compound, space group, case, method, remark, result, experiment
Li₂Si, R-3m, -, G0W0 from r²SCAN, -, inelastic lifetime τ of 2 eV electrons in the G0W0 approximation 5.6 fs; electron IMFP at 2 eV (G0W0) 2.9 nm; electron IMFP at 5 eV (G0W0) 1.1 nm; G0W0 quasiparticle lifetime of holes 2 eV below the Fermi level 5.4 fs; hot-hole inelastic mean free path λh at 2 eV from one-shot GW 2.0 nm, -
Ga₂O₆Ti₇(20-1) slab, C2/m, -, r²SCAN, -, E_surf 1.21 J m⁻², -
B₃LaO₆, C2/c, -, r²SCAN, -, bulk modulus K 128 GPa, -
AsBePSi, Cc, -, r²SCAN, -, average volume per atom 17.8 A^3/atom, -
AgHg₂InS₄, I-42m, -, HSE06, -, calculated lowest direct bandgap 0.87 eV, -
NbO₄Sc, Cmmm, -, "MPB, on r²SCAN with the gap of HSE06", -, "minimum waveguide pitch (two guides, λ = 450 nm) 562 nm", -
Co₂NNb₄, Fd-3m, -, r²SCAN, -, crystallographic density Dx 8.57 g/cm^3; decomposition energy (negative if stable) -6 meV/atom; cohesive energy (E_coh) 6.24 eV/atom; DOS at EF 0.57 per eV per atom, -
GePtSr, Pnma, -, r²SCAN, -, bulk modulus K 83 GPa, -
KGdS2, R-3m, -, HSE06, -, calculated lowest direct bandgap 3.30 eV, "KGdS2 (R-3m): band gap = 3.76 eV (doped, band edge in photoluminescence excitation)"
Ba₂HO₉V₃, P2₁/m, -, r²SCAN+U, -, net spin moment 0.00 μB per atom, -
Lu₂O₇Si₂, C2/m, -, "r²SCAN, Reuss's bound at 300 K", -, r2SCAN Reuss-averaged bulk modulus at 300 K 154.7 GPa, -
K₂La₂O₁₀Ti₃, I4/mmm, -, HSE06, -, calculated lowest direct bandgap 3.76 eV; calculated energy gap including spin-orbit interaction 3.57 eV, "band gap = 3.6 eV (Ruddlesden-Popper, undoped)"
beta-GaHO₂, -, -, r²SCAN's bands fitted to HSE06's (with spin-orbit coupling), -, SOC-included HSE06 gap of the input bands 5.30 eV, -
CdNpO₄, C2/m, -, r²SCAN, -, shear elastic modulus 44 GPa; Young's modulus E 120 GPa, -
BaO₂Zn, P3₁21, -, "full matrix elements in PBEsol, on HSE06's bands", -, mobility of electrons from a full-matrix-element calculation 64 cm²/(V s), -
CaHo₂N₄Zr, I-4m2, -, TASK, 4f levels left out, calculated band gap 0.28 eV, -
wurtzite AlP, P6₃mc, -, r²SCAN, -, average volume per atom 20.6 A^3/atom, -
MnAu5, Pmmn, (021) surface, r²SCAN, -, E_surf 1.13 J m⁻², -
OZn₂Zr₄, C2/m, -, r²SCAN, -, unscreened plasma frequency ωp from the r²SCAN functional 3.64 eV; ρ(300 K) for 8 nm × 8 nm wire from r2SCAN 54.6 uOhm cm; phonon-limited resistivity at 77 K from the Ziman formula (r2SCAN) 14.38 uOhm cm; Drude momentum relaxation time at T = 300 K calculated with r²SCAN 4.4 fs; temperature coefficient of resistivity (TCR) due to electron-phonon scattering at 300 K 0.360 % per K; ρ_max/ρ_min over crystal directions in r2SCAN 3.26, -
PtSnO4, Cmmm, temperature: 300, HSE06, -, "lattice contribution to the thermal conductivity at 300 K, maximum over all directions (Boltzmann transport, HSE06) 91.27 W/(m K); direction-averaged LTC in the isotopically pure limit at 300 K (phonon BTE at the HSE06 level) 57.89 W/(m K); 4-phonon scattering normalised by total scattering for heat-transporting modes at 300 K (phonon Boltzmann equation, HSE06 hybrid DFT) 9.1 %; κ-weighted median phonon MFP (HSE06, BTE, 300 K) 95.5 nm; κ_lat (a axis, 300 K, HSE06 BTE) 40.41 W/(m K); κL along b at 300 K (BTE, HSE06) 35.40 W/(m K)", -
In₁₇Tl₂, R-3m, -, r²SCAN, -, calculated band gap 0.00 eV, -
trigonal Cr₅S₆, -, -, r²SCAN, -, maximum on-site magnetic moment 3.41 μ_B; magnetization 0.22 T; absolute spin polarisation at the Fermi level 13 %; magnetic energy difference ΔE = E_other − EFM (lowest-energy other order) -34 meV per magnetic atom, "ordered moment = 2.98 μB (for Cr, 4.2 K, Cr I site), saturation moment per atom = 0.05 μB (ordered NiAs type, maximum value, in ferrimagnetic state above 158 K)"
Ge₂O₆Zr, P-31m, -, r²SCAN+rVV10, -, E_f -2.51 eV/atom, -
ZnPo, F-43m, -, "r²SCAN+rVV10 with the gap of HSE06, with independent particles", -, optical constant k of the film at 365 nm 1.51; film refractive index at 365 nm 3.01, -